Measurements on MgO (rocksalt, Fm-3m) at ambient pressure find a highest zone-centre phonon of 396 cm⁻¹ (single crystal, 300 K, infrared spectroscopic ellipsometry). When MgO in Fm-3m (at 20 GPa) is calculated with DFT (r2SCAN) (remark: without LO-TO splitting), the ω_max(Γ) is 493 1/cm.
We ran RPBE on Hf2TiNbN4 in Pmmm (+1% biaxial strain in the (100) plane) and found that its density of states N(E) averaged over approximately EF ± 0.2 eV is 0.392 states/eV per atom.